Simulation summary

cubic Ni2MnGa (Fm-3m, cubic), +1% biaxial strain in the (001) plane
functional: PBE
net magnetic moment: 1.03 μB/atom
expt.: unstrained Ni2MnGa (Fm-3m): saturation moment per atom = 1.05 μB

orthorhombic Zr3BiN (Cmcm, orthorhombic)
functional: LDA
density of states within about 0.2 eV of the Fermi level: 0.657 states/eV per atom

rhombohedral Ni2Al5 (R-3m, rhombohedral), +1.6% biaxial strain in the (0001) plane
functional: PBEsol
density of states within about 0.2 eV of the Fermi level: 0.402 states/eV per atom
energy relative to the unstrained cell: 5.043 meV/atom
mean in-plane stress, positive in tension: 3.287 GPa

hexagonal CaCu5 (P6/mmm, hexagonal)
functional: r2SCAN
volume: 14.7 Å³/atom

ScGaN2 (P4/mmm), at 6 GPa
functional: PBE
lowest optical phonon at the zone centre (negative if imaginary): 114.7 cm⁻¹

orthorhombic Ni2InSb (Pmn21, orthorhombic)
functional: WC
calculated band gap: 0.00 eV

CuGa (P4/mmm)
functional: PET-MAD-S 1.6 (machine-learned potential)
volume: 13.4 Å³/atom

trigonal Zr2HfS6 (P-3m1, trigonal)
functional: PBE
remark: without LO-TO splitting
highest zone-center phonon frequency: 270 cm-1

Sr2PdO3 (Immm), +3.6% biaxial strain in the (001) plane
functional: r2SCAN
calculated band gap: 0.48 eV

hexagonal silicon(IV) oxide (SiO2) (P6422, hexagonal), +1.2% uniaxial strain along [1-100]
functional: PBE
energy relative to the unstrained cell: 0.802 meV/atom
uniaxial stress, positive in tension: 1.556 GPa

orthorhombic hafnium zirconate (HfZrO4) (Pmn21, orthorhombic)
functional: MS2
remark: doubtful: it includes the strain energy of another functional's geometry
formation energy: -3.64 eV/atom

tetragonal Zr3Ga2 (P4/mbm, tetragonal), -0.75% biaxial strain in the (001) plane
functional: PBEsol
lattice constant a: 7.212 Å
lattice constant c: 3.696 Å
density: 7.137 g/cm³
mean distance to the nearest neighbour: 2.678 Å
shortest distance from Zr to its first shell of neighbours: 2.754 Å
longest distance from Zr to its first shell of neighbours: 3.237 Å
expt.: unstrained Zr3Ga2 (P4/mbm): a = 7.349, c = 3.692 Å (diffraction)

HfWSi2 (Pmmm), at 3 GPa
functional: WC
calculated band gap: 0.00 eV

cubic Cs2PbGeI6 (Fm-3m, cubic)
functional: PBEsol
volume: 44.1 Å³/atom

Sc2Ta2GaAs (F222), -1.6% biaxial strain in the (010) plane
functional: PBE
remark: doubtful
density of states within about 0.2 eV of the Fermi level: 0.372 states/eV per atom

SrLu2MnF10 (I4/mmm)
functional: r2SCAN
largest spin moment on one atom: 4.640 μB

trigonal Al2PSb (P3m1, trigonal)
functional: LDA
lowest optical phonon at the zone centre (negative if imaginary): 68.96 cm⁻¹

PbCdSe2 (P4/mmm)
functional: PET-OMAD-S (machine-learned potential)
bulk modulus: 56 GPa

orthorhombic SiGe (Pmc21, orthorhombic)
functional: AM05
shear modulus (Hill average): 56.31 GPa
Young's modulus (Hill average): 136.9 GPa

CuPt-ordered InGaAs2, -1% biaxial strain in the (0001) plane
functional: PBE
energy relative to the unstrained cell: 1.970 meV/atom
mean in-plane stress, positive in tension: -1.202 GPa

monoclinic In2GaAlN4 (Pc, monoclinic), +1.6% biaxial strain in the (001) plane, other dimensions held
functional: PBEsol
energy relative to the unstrained cell: 7.437 meV/atom
mean in-plane stress, positive in tension: 6.052 GPa

ZnNi2O4 (Imma)
functional: MACE-MPA-0 (machine-learned potential)
remark: doubtful
volume: 10.2 Å³/atom

Cd4Zn2SeS5 (P3m1)
functional: MACE-MPA-0+D3(BJ) (machine-learned potential)
lowest optical phonon at the zone centre (negative if imaginary): 16.99 cm⁻¹

tetragonal SrFeO2 (P4/mmm, tetragonal), +2.4% biaxial strain in the (001) plane
functional: WC
volume: 13.4 Å³/atom
expt.: unstrained SrFeO2 (P4/mmm): volume = 13.84 Å³/atom (diffraction)